{"compound": "HfCrC", "space_group": "P3m1", "method": "AM05", "DOS near E_F (about ±0.2 eV) [states/eV per atom]": 0.950, "average Fermi velocity [10⁵ m/s]": 1.981, "spin polarization near the Fermi level [%]": -19.74, "max. atomic spin moment m_s [μ_B]": 0.626}
{"compound": "monoclinic TiAl5", "space_group": "No. 12", "method": "PBEsol", "remark": "doubtful", "orientationally averaged unscreened plasma frequency [eV]": 5.139}
{"compound": "monoclinic Fe6Co4NiPt", "space_group": "No. 12", "method": "PET-OMat-S (machine-learned potential)", "lowest zone-centre optic mode frequency (negative when imaginary) [cm-1]": -87.70}
{"compound": "BaSrCaFeS6", "space_group": "F-43m", "method": "r2SCAN", "DOS near E_F (about ±0.2 eV) [states/eV per atom]": 0.479, "spin polarization near the Fermi level [%]": -30.30, "max. atomic spin moment m_s [μ_B]": 2.607}
{"compound": "tetragonal SrAgO2", "space_group": "No. 123", "method": "SCAN", "DOS near E_F (about ±0.2 eV) [states/eV per atom]": 0.150, "average Fermi velocity [10⁵ m/s]": 8.544}
{"compound": "chalcopyrite CdSiAs2", "space_group": "No. 122", "method": "r2SCAN", "average volume per atom [Å³ per atom]": 23.9}
{"compound": "B27 TiSi", "system": "+1% biaxial strain in the (001) plane", "method": "r2SCAN", "lowest zone-centre optic mode frequency (negative when imaginary) [cm-1]": 174.1}
{"compound": "rhombohedral Cs3TlF4", "space_group": "No. 160", "system": "+1% biaxial strain in the (0001) plane", "method": "TM", "average volume per atom [Å³ per atom]": 25.6}
{"compound": "tetragonal BeCdSn2As4", "space_group": "No. 82", "method": "r2SCAN", "hole effective mass (harmonic mean over directions) [m_0]": 0.096}
{"compound": "3R-MoSe2", "space_group": "No. 160", "system": "+1.5% uniaxial strain along [1-100]", "measured": "unstrained MoSe2 (P63/mmc): smallest direct gap 1.57 eV (300 K, A exciton transition energy, exciton binding not added)", "method": "DD-RSH-CAM", "theoretical direct band gap [eV]": 1.941}
{"compound": "C3IN", "space_group": "P21/m", "method": "HSE06+D3", "lowest zone-centre optic mode frequency (negative when imaginary) [cm-1]": 21.93}
{"compound": "hexagonal Ru3Zn", "space_group": "No. 187", "system": "-1% biaxial strain in the (10-10) plane", "method": "PET-OMat-S (machine-learned potential)", "lowest zone-centre optic mode frequency (negative when imaginary) [cm-1]": 95.98}
{"compound": "tetragonal MgAg2SnS4", "space_group": "No. 121", "method": "r2SCAN", "calculated density [g/cm³]": 4.231, "average nearest-neighbour interatomic distance [angstrom]": 2.458, "a [angstrom]": 5.656, "length of lattice vector c [angstrom]": 11.95, "⟨d⟩ from the Sn site to its 4 NNs [angstrom]": 2.419}
{"compound": "K3BP2", "space_group": "C2/c", "method": "WC", "formation energy from the elements [eV/atom]": -0.38}
{"compound": "BeAu2SnS4", "space_group": "I-4", "method": "AK13", "hole effective mass (harmonic mean over directions) [m_0]": 0.694}
{"compound": "As4Se3", "space_group": "R-3m", "system": "-0.75% uniaxial strain along [1-100]", "method": "r²SCAN+D3(BJ)", "average Poisson strain [%]": 0.379}
{"compound": "rhombohedral Cd2Zn3SSe4", "space_group": "No. 160", "method": "PET-OMat-S+D3(BJ) (machine-learned potential)", "average volume per atom [Å³ per atom]": 24.3}
{"compound": "orthorhombic InGa2AlAs4", "space_group": "No. 25", "system": "+1.6% biaxial strain in the (001) plane", "method": "PET-OMAD-S (machine-learned potential)", "lowest zone-centre optic mode frequency (negative when imaginary) [cm-1]": 50.84}
{"compound": "orthorhombic HfPb2GeO8", "space_group": "No. 71", "method": "TASK", "hole effective mass (harmonic mean over directions) [m_0]": 1.814}
{"compound": "rhombohedral WNi4", "space_group": "No. 166", "system": "on the lattice of WPd4", "method": "PET-OMat-S (machine-learned potential)", "lowest zone-centre optic mode frequency (negative when imaginary) [cm-1]": -28.88}
{"compound": "monoclinic Cd3PBrI2", "space_group": "No. 6", "system": "-1.5% uniaxial strain along [010]", "method": "mTASK", "theoretical band-gap energy [eV]": 2.79}
{"compound": "cubic Si3N4", "system": "+1.5% uniaxial strain along [111]", "measured": "unstrained Si3N4 (P63/m): volume 10.39 Å³/atom (200 K, diffraction)", "method": "LAK", "average volume per atom [Å³ per atom]": 8.4}
{"compound": "Co2FeGa", "space_group": "P4/mmm", "method": "HSE06", "lowest zone-centre optic mode frequency (negative when imaginary) [cm-1]": 148.5}
{"compound": "cubic K2GeH6", "space_group": "No. 225", "system": "on the lattice of K2SiH6", "method": "LDA", "remark": "without LO-TO splitting", "top zone-centre optical mode [cm-1]": 1646}
{"compound": "half-Heusler TaFeSb", "system": "+0.8% biaxial strain in the (111) plane", "method": "LDA", "theoretical direct band gap [eV]": 1.575}
{"compound": "trigonal InAl3N2As2", "space_group": "No. 156", "system": "on the lattice of GaAl3N2As2", "method": "PET-OMAD-S (machine-learned potential)", "lowest zone-centre optic mode frequency (negative when imaginary) [cm-1]": 34.57}
{"compound": "Pb2Ge2SeSTe2", "space_group": "Pm", "method": "HSE06", "remark": "doubtful: the cells may differ in a second way, such as a distortion that only some of them made, so their differences needn't come from the stated change", "lowest zone-centre optic mode frequency (negative when imaginary) [cm-1]": 39.72}
{"compound": "Ruddlesden-Popper Ba2SnO4", "space_group": "I4/mmm", "system": "+2% uniaxial strain along [110]", "method": "HSE06", "theoretical band-gap energy [eV]": 4.29}
{"compound": "monoclinic W3TaN4", "space_group": "No. 6", "method": "r2SCAN", "formation energy from the elements [eV/atom]": -0.29}
{"compound": "SnPbSeTe", "space_group": "Pmm2", "method": "r2SCAN", "lowest zone-centre optic mode frequency (negative when imaginary) [cm-1]": 39.32}
{"compound": "La5Nb2O12", "space_group": "C2/m", "method": "PBEsol", "Hill-averaged shear modulus G_H [GPa]": 55.30, "Hill Young's modulus E_H [GPa]": 146.9, "Hill-averaged Poisson ratio": 0.329, "polycrystalline P-wave velocity [km/s]": 5.935, "v_t (polycrystal) [km/s]": 2.998, "elastic Debye temperature θ_D [K]": 403.7}
{"compound": "Y2ZnTiO6", "space_group": "R-3", "method": "B1WC", "average volume per atom [Å³ per atom]": 11.4}